crystal, symmetry, system, measured, functional, remark, result
scandium orthoniobate (ScNbO4), P2_1/c, -, -, r2SCAN+D3(BJ)-ATM, -, average volume per atom 11.8 Å^3/atom
Sr3PbO4, I4mm, -, -, HSE06 hybrid DFT, -, electron effective mass m* 0.65 m0
InWN3, P2_1/m, -, -, HSE06 hybrid DFT, -, calculated E_g^dir 2.679 eV; hole conductivity effective mass (directional harmonic mean) 1.382 m0
ZrRhAu2, P4/mmm, -, -, PBEsol+SOC, -, DOS within ~0.2 eV of E_F 1.080 states/eV per atom; average electron speed at the Fermi level 2.208 10⁵ m/s
VIrGe, F-43m, -, -, DFT (PBEsol), without LO-TO splitting, ω_max(Γ) 235 cm⁻¹
gallium monosulfide (GaS), R-3m, -, "GaS (3R rhombohedral R-3m): highest zone-centre phonon 362 cm⁻¹ (film, Raman)", DFT-LDA, without LO-TO splitting, ω_max(Γ) 368 cm⁻¹
HfGe, P6_3/mmc, started as NiAs type, -, MS2, -, average volume per atom 20.2 Å^3/atom
Ga2Al3Sb5, R3m, -, -, r2SCAN meta-GGA, without LO-TO splitting, ω_max(Γ) 330 cm⁻¹